Formula; Symmetry; System; Theory; Result; measured
zinc-blende beryllium telluride; -; -; HSE06; theoretical smallest valence-to-conduction band gap at the same k-point 4.496 eV; smallest direct gap 4.1 eV (zinc blende, 300 K, optical reflection)
In2GaAl2Sb5; Imm2; -; r2SCAN50; theoretical smallest valence-to-conduction band gap at the same k-point 2.852 eV; -
ordered Ga0.8Al0.2As0.6Sb0.4; R3m, #160; -; HSE06; "theoretical smallest valence-to-conduction band gap at the same k-point 0.344 eV; direction-averaged hole mass m_h (harmonic mean) 0.131 mₑ"; -
BeMgZn2Te4; P-42m; -; r2SCAN; theoretical smallest valence-to-conduction band gap at the same k-point 2.185 eV; -
KCl2F; P4/mmm, #123; -; DD-r2SCANH; theoretical smallest valence-to-conduction band gap at the same k-point 5.748 eV; -
Si5C3; I-42m, #121; -; HSE06; theoretical smallest valence-to-conduction band gap at the same k-point 0.921 eV; -
ordered In0.6Ga0.4As0.2P0.8; R3m, #160; -; WC; theoretical smallest valence-to-conduction band gap at the same k-point 0.181 eV; -
SrLi2SiTe4; I-42m, #121; +2.4% isotropic strain within the (001) plane; GLLB-SC; theoretical smallest valence-to-conduction band gap at the same k-point 1.589 eV; -
sphalerite (zinc sulphide); -; under uniaxial strain of +3% in the [110] direction, other dimensions fixed; HSE06; theoretical smallest valence-to-conduction band gap at the same k-point 3.180 eV; unstrained ZnS (β, zincblende, F-43m): band gap 3.84 eV
SrTeO4; P2/c; -; HSE06; theoretical smallest valence-to-conduction band gap at the same k-point 3.578 eV; -
BeZn3S4; I-42m, #121; -; mBJ; theoretical smallest valence-to-conduction band gap at the same k-point 4.292 eV; -
barium carbonate; R32, #155; at the lattice parameters of SrCO3; MS-PBEl; theoretical smallest valence-to-conduction band gap at the same k-point 5.391 eV; -
NaCa2AsO; P4/mmm, #123; -; DD-RSH-CAM; theoretical smallest valence-to-conduction band gap at the same k-point 1.868 eV; -
GaNbO4; I-4; -; PBEsol; theoretical smallest valence-to-conduction band gap at the same k-point 5.121 eV; -
chalcopyrite-type CuPN2; -; under uniaxial strain of +2.25% in the [110] direction, other dimensions fixed; HSE06; theoretical smallest valence-to-conduction band gap at the same k-point 3.715 eV; -
Na2HgSe2; I4/mmm; +1.6% biaxial strain in the (001) plane, other dimensions held; evGW0@PBEsol; theoretical smallest valence-to-conduction band gap at the same k-point 3.159 eV; -
InAl4Sb5; I-4m2; -0.8% biaxial strain in the (001) plane; TASK; theoretical smallest valence-to-conduction band gap at the same k-point 1.927 eV; -
In2GaAl3N6; P3m1, #156; -; MS2; theoretical smallest valence-to-conduction band gap at the same k-point 0.834 eV; -
Lu2OSeF2; R-3m, #166; -; MS1; theoretical smallest valence-to-conduction band gap at the same k-point 3.255 eV; -
In2S3; R-3c; -2% biaxial strain in the (11-20) plane; LDA; theoretical smallest valence-to-conduction band gap at the same k-point 0.562 eV; unstrained In2S3 (β, tetragonal, spinel type, I41/amd): smallest direct gap 2.03 eV
Cd4Hg2S3TeSe2; Cm, #8; -3.6% isotropic strain within the (001) plane; HISS; "theoretical smallest valence-to-conduction band gap at the same k-point 0.879 eV; strain-induced change in total energy 21.75 meV/atom; mean in-plane normal stress in the tension-positive convention -3.548 GPa"; -
Sr3Ti2ZrO9; P-3m1, #164; -1.2% isotropic strain within the (0001) plane; HSE06; theoretical smallest valence-to-conduction band gap at the same k-point 3.974 eV; -
CaPbO2S; P4mm; on the lattice of CaSnO2S; HSE06; theoretical smallest valence-to-conduction band gap at the same k-point 1.067 eV; -
ordered In0.5Al0.5Sb; P-4m2, #115; -; DD-RSH-CAM; theoretical smallest valence-to-conduction band gap at the same k-point 0.891 eV; -
LuSe2; C2/m, #12; -; HSE06; theoretical smallest valence-to-conduction band gap at the same k-point 2.376 eV; -
InGa2P2As; I-4m2; at 0.5 GPa; GW (G₀W₀@r2SCAN); theoretical smallest valence-to-conduction band gap at the same k-point 1.721 eV; -
MgTe; F-43m; -3% biaxial strain in the (111) plane, other dimensions held; GLLB-SC; theoretical smallest valence-to-conduction band gap at the same k-point 4.764 eV; unstrained MgTe (zincblende, F-43m): band gap 3.4 eV (direct, low temperature)
ordered Zr0.5Ti0.5O2; C2, #5; -1.5% isotropic strain within the (001) plane; GW (G₀W₀@PBE); theoretical smallest valence-to-conduction band gap at the same k-point 4.502 eV; unstrained Zr0.5Ti0.5O2 (alloy, Pbcn): band gap 3.65 eV (diffuse reflectance at room temperature)
In2AlN3; P-3m1; at 3 GPa; DD-r2SCANH; theoretical smallest valence-to-conduction band gap at the same k-point 2.607 eV; -
tin(IV) sulfide; P4_2/nmc, #137; -; DD-RSH-CAM; theoretical smallest valence-to-conduction band gap at the same k-point 2.449 eV; SnS2 (CdI2 type (C6), P-3m1): smallest direct gap 2.88 eV (direct transition, optical absorption)
PbCdSSe; P6_3mc, #186; -; SCAN; theoretical smallest valence-to-conduction band gap at the same k-point 1.512 eV; -
NaBiSe2; R-3m, #166; -; HSE06; theoretical smallest valence-to-conduction band gap at the same k-point 1.896 eV; -